Simulation summary

Co2O7Sc2 in Fd-3m, No. 227 by DFT-r2SCAN => atomic volume 9.7 A^3/atom
Ba4CrNi4O28P7 in P1, No. 1 by r2SCAN+U (remark: the magnetic order is undecided) => net spin moment 0.07 μB/atom
Hg2Hf2Zr2N3 in P-3m1, (0001) surface by DFT-r2SCAN => work function φ 4.45 eV
KLaMgO6Te in R3, No. 146 by DFT-r2SCAN => formation energy per atom -2.40 eV atom⁻¹
Ba8Zr3TiSe2S14 in Cmmm by vdW-DF3-opt2 => computed energy band gap 0.28 eV
AlIrPtSi3 in R3m, No. 160 by DFT-r2SCAN => bulk elastic modulus 177 GPa
IrPaSn in F-43m, No. 216 by DFT-r2SCAN => shear modulus μ 53 GPa, Young's modulus of elasticity 142 GPa
adamite (AsHO5Zn2) by DFT-r2SCAN => atomic volume 11.9 A^3/atom; vs experiment: volume = 11.88 Å³/atom (diffraction)
NiP2S6Zn in P2_1/c, No. 14 by r2SCAN+rVV10 => shear modulus μ 31 GPa, Young's modulus of elasticity 77 GPa
Cd4CuZr5 in P4/n, No. 85 by DFT-r2SCAN => formation energy per atom -0.10 eV atom⁻¹
Sr2ThIr8PbGe2Si6 in P4/mmm by DFT-r2SCAN => formation energy per atom -0.78 eV atom⁻¹
Na2CaMg(PO4)2 in P21/c by DFT-HSE06 => computed energy band gap 7.18 eV
AlBiO6W in P3, No. 143 by DD-r2SCANH with spin-orbit coupling => computed energy band gap 3.57 eV
In2Pt9Ta in P-3m1, No. 164 by DFT-r2SCAN => atomic volume 16.0 A^3/atom
AsBr2La8SbSc8Se20(001) surface in P1, No. 1 by DFT-r2SCAN => γ_surf 0.55 J/m2
Ni2SnTe3 in P2_1, No. 4 by DFT-r2SCAN => formation energy per atom -0.18 eV atom⁻¹
monoclinic Cu2S3Si in Cc, No. 9 by DFT-r2SCAN => mass density 3.99 g/cm³, E_hull (compound itself excluded from the hull) 6 meV/atom, E_coh per atom 4.10 eV atom⁻¹; vs experiment: density = 3.9 g/cm³ (monoclinic, low-temperature modification, experimental density)
BO3Y in R-3c, No. 167 by DFT-HSE06 => atomic volume 11.9 A^3/atom; vs experiment: BO3Y (Cmcm): volume = 10.89 Å³/atom (diffraction)
LiTi2Ta6Nb10C15S6 in P31m by DFT-r2SCAN => bulk elastic modulus 128 GPa
Al2MgP4Si in I-42m, No. 121 by DFT-r2SCAN => atomic volume 20.7 A^3/atom
cubic La2O3(111) surface in Ia-3, No. 206 by DFT-r2SCAN (remark: on (111), next to La and O) => r2SCAN H2(g) dissociative chemisorption barrier 0.28 eV, r2SCAN activation energy for dissociation of adsorbed H2 0.38 eV, r2SCAN saddle-point energy for H2 dissociation 0.28 eV
TiW4C5 in R-3m, (01-15) surface by DFT-r2SCAN => γ_surf 3.59 J/m2
B7Mg in Imma, No. 74 by DFT-HSE06 => computed minimum direct band gap 2.48 eV
Cs2Sr3Si4Te4O24 in R-3 by r2SCAN+rVV10 => shear modulus μ 40 GPa, Young's modulus of elasticity 99 GPa